Calculated properties

## ScInGa2Se6 (space group Imm2)
MACE-MPA-0 (machine-learned potential) results
remark: without LO-TO splitting
highest Γ-point phonon frequency: 268 cm^-1

## cubic TiIr₂Al (space group Fm3̄m)
LDA results
average DOS within approximately ±0.2 eV of the Fermi level: 1.221 states/eV per atom
mean Fermi speed: 2.155 10⁵ m/s

## tetragonal CaCuAsF (space group P4/nmm)
HSEsol results
remark: doubtful
average DOS within approximately ±0.2 eV of the Fermi level: 0.216 states/eV per atom

## trigonal RbNiO₆I (space group P312), 1.5 GPa
r2SCAN results
electron effective mass: 3.08 m₀

## tetragonal InGa₂Se₄ (space group P4̄2m), under biaxial strain of -1.2% in the (100) plane
PET-OMat-S (machine-learned potential) results
elastic strain energy: 0.227 meV atom⁻¹
average in-plane stress (tensile positive): -0.092 GPa

## trigonal rhenium(VI) chloride (space group P3̄1m), under biaxial strain of -2% in the (0001) plane
rev-vdW-DF2 results
average DOS within approximately ±0.2 eV of the Fermi level: 0.661 states/eV per atom
degree of spin polarisation around E_F: 49.20 %
highest spin magnetic moment among all atomic sites: 0.729 μ_B
elastic strain energy: 3.779 meV atom⁻¹
average in-plane stress (tensile positive): -1.039 GPa

## monoclinic ordered Ta₂.₅Nb₀.₅S₄ (space group Pm), 4.5 GPa
r2SCAN results
average DOS within approximately ±0.4 eV of the Fermi level: 0.363 states/eV per atom

## triclinic C₁₄H₈Fe₂N₆O₄S₄ (space group P1̄), 8 GPa
DD-RSH-CAM results
theoretical band gap: 3.41 eV

## triclinic AgAu₅In₄Sb₄ (space group P1̄)
MACE-MPA-0 (machine-learned potential) results
V/N: 25.0 A^3/atom

## orthorhombic Mo₂RhPt (space group Cmmm), [100], [010] shear strain component = +6.75%
SevenNet-l3i5 (machine-learned potential) results
elastic strain energy: 28.01 meV atom⁻¹
shear stress τ: 8.724 GPa

## orthorhombic W₂Ru₅Ni (space group Amm2)
r2SCAN results
d_max from Ni to its first coordination shell: 2.721 Å

## Be2Ge2PSbAs2 (space group P1), P1 order with 58% unlike pairs
PBEsol results
remark: doubtful: it relaxed to a cell whose proportions differ from the given one's by over 8%
V/N: 20.2 A^3/atom

## monoclinic PtNb₂Se₆ (space group C2/m), 2 GPa
optPBE-vdW results
average DOS within approximately ±0.2 eV of the Fermi level: 0.203 states/eV per atom

## monoclinic NaCo₃O₂F₆ (space group P2₁/c)
PBE+U results
V/N: 11.5 A^3/atom

## VPtSe3Te (space group Cm), +2% biaxial strain in the (100) plane
r2SCAN+D3(BJ) results
highest spin magnetic moment among all atomic sites: 1.403 μ_B
elastic strain energy: 7.144 meV atom⁻¹
average in-plane stress (tensile positive): 2.481 GPa

## tetragonal CoPtNi₂Al₄ (space group P4mm)
PBEsol results
average DOS within approximately ±0.2 eV of the Fermi level: 0.423 states/eV per atom
degree of spin polarisation around E_F: 11.97 %
highest spin magnetic moment among all atomic sites: 0.429 μ_B
magnetocrystalline anisotropy energy (MAE, easy axis positive): 0.000 meV atom⁻¹
magneto-crystalline anisotropy energy (MAE) per volume (positive values favour an easy axis): 0.001 MJ/m³
orbital magnetic moment of the most magnetic element: 0.017 μ_B

## ScBi3Sb2Te9 (space group P3m1)
HSE06+D3 results
theoretical band gap: 0.66 eV

## cyclodecasulfur (sulphur)
LC-ωPBE results
theoretical minimum vertical band gap: 8.440 eV

## hexagonal ScV₂ (space group P6/mmm), under biaxial strain of +2% in the (0001) plane
r2SCAN results
remark: doubtful
elastic strain energy: 10.14 meV atom⁻¹

## orthorhombic BaCu₃InS₄ (space group Ama2)
PET-OMat-S (machine-learned potential) results
remark: without LO-TO splitting
highest Γ-point phonon frequency: 323 cm^-1

## rhombohedral MnFe₃Si₄ (space group R3)
PBEsol results
remark: doubtful: the smearing may have much effect on the result
total magnetic moment per atom: 0.11 μB/atom

## Ti3GaN (space group Cmcm)
r2SCAN results
formation enthalpy: -1.19 eV/atom

## Sr2Rh2GeSi (space group P4mm)
LDA results
average DOS within approximately ±0.2 eV of the Fermi level: 0.529 states/eV per atom

## hexagonal KBaAs (space group P6̄2m)
MS2 results
V/N: 34.9 A^3/atom

## CaF2-type iron disilicide
r2SCAN results
a-axis length: 5.344 Å
density: 4.874 g/cm3
mean nearest-neighbor separation: 2.314 Å
experiment: a = 5.43 Å (γ, cubic CaF2 type, metastable phase); FeSi2 (Cmce): density 4.9 g/cm³ (300 K)

## tetragonal BaCdO₂ (space group P4/mmm)
r2SCAN results
V/N: 17.5 A^3/atom
experiment: BaCdO2 (Pnma): volume 16.86 Å³/atom (diffraction)

## B2 TiPt
HSE06 results
formation enthalpy: -0.86 eV/atom

## cubic indium(II) telluride (space group Fm3̄m), under uniaxial strain of +1.2% in the [111] direction
HSE06 results
average DOS within approximately ±0.2 eV of the Fermi level: 0.440 states/eV per atom
mean Fermi speed: 10.41 10⁵ m/s

## rhombohedral SnSb₂Te₄ (space group R3̄m), under uniaxial strain of -0.75% in the [11̄00] direction
rev-vdW-DF2 results
V/N: 32.5 A^3/atom
experiment: unstrained SnSb2Te4 (R-3m): volume 31.94 Å³/atom (diffraction)

## Li2Ba2AsBi (space group Ama2)
HSE06 results
density: 5.250 g/cm3
mean nearest-neighbor separation: 2.956 Å
a-axis length: 9.074 Å
lattice parameter b: 16.62 Å
lattice parameter c: 9.603 Å

## trigonal CsNiRhCl₆ (space group P3̄1m)
HSE06 results
highest spin magnetic moment among all atomic sites: 1.526 μ_B

## tetragonal Fe₆PtPdNi₂ (space group P4mm), under biaxial strain of -1.5% in the (001) plane
HSE06 results
average DOS within approximately ±0.2 eV of the Fermi level: 0.360 states/eV per atom
degree of spin polarisation around E_F: -41.48 %
highest spin magnetic moment among all atomic sites: 3.337 μ_B